Calculated properties

Compound  Symmetry  System  Theory  Longitudinal speed of sound in a polycrystal [km/s]  Transverse speed of sound in a polycrystal [km/s]  Elastic Debye temperature [K]  observed
B3 zinc(II) oxide  -  (111) biaxial strain, ε = -2%  DFT (PBEsol)  5.957  2.487  370.8  unstrained ZnO (P63mc): transverse speed of sound = 2.945 km/s (300 K); unstrained ZnO (wurtzite, P63mc): Debye temperature = 416 K (extrapolated to 0 K); unstrained ZnO (zincite, P63mc): longitudinal speed of sound = 6.4 km/s
Mg2TiSnO6  R3  -  DFT (PBE)  7.293  4.009  595.8  -
alpha-elemental tin  Fd$\bar{3}$m, #227  -2.4% axial strain in the [110] direction  DFT (PBEsol)  3.607  1.970  201.2  unstrained Sn (I41/amd): longitudinal speed of sound = 3380 m/s (293 K), transverse speed of sound = 1594 m/s (293 K); unstrained Sn (gray, Fd-3m): Debye temperature = 210 K (calorimetric, low-temperature limit)
MgZnO$_2$  R$\bar{3}$m, #166  +0.8% axial strain in the [1$\bar{1}$00] direction  DFT (PBEsol)  7.294  3.974  621.6  -
rock-salt SrSe  Fm-3m  +4.5% shear strain between [001] and [110]  DFT (PBEsol)  4.256  2.502  266.6  -
InAlP$_2$  P3m1, #156  (0001) biaxial strain, ε = -3%  DFT (PBEsol)  5.983  3.083  368.1  -
L12 PtCu$_3$  -  -  DFT (PBEsol)  4.646  2.189  317.3  -
TaNb  Pm$\bar{3}$m, #221  -  MACE-MPA-0 (machine-learned potential)  4.016  1.272  163.7  Nb0.5Ta0.5 (alloy, Im-3m): Debye temperature = 261 K
K3OI  Pm-3m  -  MACE-MPA-0 (machine-learned potential)  3.475  2.020  210.3  -
PtCuAl2  P3m1  -  r2SCAN meta-GGA  4.747  2.294  315.3  -
TaO (tantalum(II) oxide)  Pm$\bar{3}$m, #221  -  PET-OMAD-S (machine-learned potential)  5.915  3.335  479.3  -
half-Heusler ScNiSb  F-43m  -  PET-OMAD-S (machine-learned potential)  5.310  3.039  381.3  -
fcc gold  -  -  PET-OMAD-S (machine-learned potential)  3.089  0.954  126.0  longitudinal speed of sound = 3240 m/s, or 3.24 km/s (293 K, hard-drawn), transverse speed of sound = 1.2 km/s (polycrystal, 295 K), Debye temperature = 170 K (fcc)
NaCl-type scandium monoantimonide  -  at a pressure of 3 GPa  PET-OMAD-S (machine-learned potential)  4.780  2.564  297.7  -
AgAl3  Pm-3m  -  PET-OMAD-S (machine-learned potential)  5.309  2.630  346.3  -
Sc3AgN  Pm-3m  -  PET-MAD-S 1.6 (machine-learned potential)  6.474  3.695  476.0  -
rock-salt tantalum monocarbide  -  at a pressure of 2.5 GPa  PET-OMAD-S (machine-learned potential)  5.991  3.282  492.0  TaC (rock salt, Fm-3m) at ambient pressure: Debye temperature = 590 K (powder, calorimetric, specific heat)
rock-salt niobium(IV) carbide  Fm$\bar{3}$m, #225  at a pressure of 2 GPa  PET-OMAD-S (machine-learned potential)  7.572  4.152  620.6  NbC (Fm-3m) at ambient pressure: Debye temperature = 761 K (calorimetric, per gram-atom basis, average or preferred value, low-temperature heat capacity)
Ga3BAs4  P-43m  -  PET-OMAD-S (machine-learned potential)  4.948  2.811  342.0  -
rock-salt calcium sulphide  -  -  PET-OMAD-S (machine-learned potential)  6.557  3.873  453.5  -
K$_2$S (dipotassium sulfide)  Fm$\bar{3}$m, #225  -  DFT-LDA  4.399  2.335  247.0  -
Ga4Sb3P  P-43m  -  PET-OMAD-S (machine-learned potential)  4.192  2.364  263.7  -
WSTe  F$\bar{4}$3m, #216  -  PET-OMAD-S (machine-learned potential)  3.370  1.658  198.4  -
rock-salt titanium monocarbide  -  at a pressure of 6 GPa  PET-OMAD-S (machine-learned potential)  9.821  5.471  850.6  TiC (Fm-3m) at ambient pressure: longitudinal speed of sound = 10.03 km/s (298 K), transverse speed of sound = 6.1 km/s (ceramic, 96% dense, pulse-echo ultrasonic), Debye temperature = 940 K (from elastic constants, per gram-atom of alloy)
3C-carborundum  F$\bar{4}$3m, #216  -  PET-OMAD-S (machine-learned potential)  11.74  7.330  1103  longitudinal speed of sound = 11.2 km/s (cubic), Debye temperature = 1200 K (3C, 300 K); SiC (phase not stated): transverse speed of sound = 7.8 km/s (ceramic, armour-grade tile, density 3.154 g/cm3, ultrasonic)
spinel CdAl2O4  Fd-3m  -  PET-OMat-S (machine-learned potential)  7.410  3.796  571.3  -
MgAgAs-type hafnium nickel stannide  -  -  PET-OMAD-S (machine-learned potential)  4.494  2.558  320.7  -
Al$_4$AsP$_3$  P$\bar{4}$3m, #215  -  PET-OMAD-S (machine-learned potential)  6.978  3.859  463.7  -
CoTi$_3$  P4/mmm, #123  -  DFT (PBEsol)  6.136  3.112  426.8  -
HfPtSi  F$\bar{4}$3m, #216  (111) biaxial strain, ε = +1.5%  DFT (PBEsol)  4.603  2.388  299.3  -
rock-salt magnesium sulphide  -  +1.5% axial strain in the [110] direction  DFT (PBEsol)  7.422  4.481  567.8  -
B$_3$P$_2$N  Imm2, #44  -  PET-OMAD-S (machine-learned potential)  11.61  7.287  1127  -